Simulation summary

With DFT (PBE), we obtain for Cs2NiF6 in Fm-3m a bulk modulus of 16 GPa.
With hybrid DFT (HSE06), we obtain for a sheet of Sb2Se2Te a computed smallest direct gap of 1.397 eV.
With B3LYP, we obtain for 2H-ScCuO2 (+2.4% equibiaxial strain in (10-10)) a computed band gap of 3.98 eV. In experiments on unstrained ScCuO2 (phase not stated), the optical gap is 3.3 eV.
With DFT (PBE), we obtain for FeIr2Ni in P-6m2 a computed band gap of 0.00 eV.
Calculations on Mg7V in Fm-3m with DFT (PBEsol) (remark: not the ground state; doubtful: it includes the strain energy of another functional's geometry) yield a formation energy of 0.19 eV per atom.
Calculations on trigonal tellurium (+1.6% strain along the [11-20] axis, no transverse cell relaxation) with DFT-LDA (remark: doubtful: the gap is so narrow that the bands may be crossed or inverted) yield a computed band gap of 0.02 eV. Measurements on unstrained Te (P3121) find a band gap of 0.33 eV.
With r2SCANh, we obtain for Li4TaBiV2O12 in R3 (+2.4% equibiaxial strain in (0001)) a computed band gap of 2.52 eV.
Calculations on CoPd in P-3m1 with DFT (PBEsol) yield a density of states within about 0.2 eV of the Fermi level of 1.217 states/eV per atom, a spin polarisation near the Fermi level of -57.73 % and a largest spin moment on one atom of 1.933 μB. When CoPd (alloy, Fm-3m) is measured, the ordered moment is 2 μB (for Co, neutron diffuse scattering).
Calculations on rocksalt gadolinium mononitride with SevenNet-0 (machine-learned potential) yield a formation energy of -1.61 eV per atom. When GdN (Fm-3m) is measured, the formation enthalpy is -1.72 eV/atom (rock salt).
Calculations on δ′-niobium mononitride in P63/mmc (+2% equibiaxial strain in (0001)) with DFT (r2SCAN) yield a density of states within about 0.2 eV of the Fermi level of 0.200 states/eV per atom, a mean Fermi velocity of 4.677 10⁵ m/s, an energy relative to the unstrained cell of 18.82 meV/atom and a mean in-plane stress, positive in tension of 13.93 GPa.
Calculations on TiSi2NbC4 in P3m1 with DFT (PBEsol) yield a lattice constant a of 3.179 Å, a lattice constant c of 10.84 Å, a density of 4.289 g/cm³, a mean distance to the nearest neighbour of 1.938 Å, a shortest distance from Nb to its first shell of neighbours of 2.043 Å and a longest distance from Nb to its first shell of neighbours of 2.131 Å.
With DFT (PBE), we obtain for Co2PtPd in Pmmm (↑↓↑↓ spin stacking of (010) planes) a density of states within about 0.4 eV of the Fermi level of 1.430 states/eV per atom and a largest spin moment on one atom of 1.922 μB.
Calculations on Ag2HgBi in F-43m with PET-MAD-S 1.6 (machine-learned potential) yield a volume of 22.7 Å³ per atom.
Calculations on CdMnS2 in R3m with DFT-LDA (remark: not the ground state; doubtful: the gap is so narrow that the bands may be inverted) yield a mean electron effective mass of 0.06 electron masses.
Calculations on half-Heusler TaFeSb in F-43m with DFT (PBE) yield a Poisson's ratio (Hill average) of 0.283, a longitudinal speed of sound in a polycrystal of 5.085 km/s, a transverse speed of sound in a polycrystal of 2.799 km/s and an elastic Debye temperature of 357.2 K.
Calculations on HfWO5 in I4mm with vdW-DF-cx yield a computed band gap of 1.45 eV.
With DFT (PBEsol), we obtain for Na2LiNi3O6 in P-1 ((010) biaxial strain, ε_∥ = -4.5%, ε_⊥ = 0) a net magnetic moment of 0.25 μB per atom.
With DFT (r2SCAN), we obtain for wurtzite zinc(II) sulfide (remark: without LO-TO splitting) a highest zone-center phonon frequency of 342 cm⁻¹. As measured, ZnS (F-43m) has a highest zone-centre phonon of 276.9 cm⁻¹ (inelastic neutron scattering at room temperature).
With DFT (r2SCAN), we obtain for Ni3Ag3Sn2 in Pm a density of states within about 0.2 eV of the Fermi level of 0.453 states/eV per atom.
Calculations on NaYMn6O8 in R3 with PBE+U yield a net magnetic moment of 0.00 μB per atom.
Calculations on nickel(II) selenide in P63mc with DFT (PBEsol) (remark: without LO-TO splitting) yield a highest zone-center phonon frequency of 286 cm⁻¹.
With SevenNet-l3i5 (machine-learned potential), we obtain for RbScRu2O6 in P4/mmm a formation energy of -1.41 eV per atom.
Calculations on Pb2CdSn2Te5 in P4mm with DFT (r2SCAN) yield a volume of 31.7 Å³ per atom.
With DFT (PBEsol), we obtain for Pb3SnTi2O9 in Cmm2 a volume of 13.0 Å³ per atom.
Calculations on AlNO4 in I-4 with DFT-LDA yield a bulk modulus of 57 GPa.
With DFT (PBE), we obtain for Heusler Co2MnSb a volume of 13.6 Å³ per atom.
With DFT (PBEsol), we obtain for MoPb2 in P6422 (uniaxially strained by -0.75% along [1-100]) a volume of 21.4 Å³ per atom.
With vdW-DF-cx, we obtain for boron nitride in P63/mmc (-1% equibiaxial strain in (0001)) an energy relative to the unstrained cell of 6.350 meV/atom and a mean in-plane stress, positive in tension of -11.47 GPa.
With DFT (PBEsol), we obtain for cubic spinel cadmium dichromium tetraoxide a density of 5.912 g/cm³, a mean distance to the nearest neighbour of 2.014 Å, a lattice constant a of 8.573 Å and a mean distance from the O site to its 4 nearest neighbours of 2.030 Å. When it is measured, the density is 5.79 g/cm³ (cubic, 290 K) and a = 8.567 Å (spinel).
With DFT (PBE), we obtain for InGa2Sb3 in Imm2 a volume of 32.1 Å³ per atom.
With revTPSS, we obtain for Ti3W9Al4 in C2 (+1.6% equibiaxial strain in (001)) a density of states within about 0.4 eV of the Fermi level of 0.725 states/eV per atom.
Calculations on a sheet of ordered Hf0.5Zr0.5S2 with HSE06@PBE yield a computed smallest direct gap of 2.060 eV.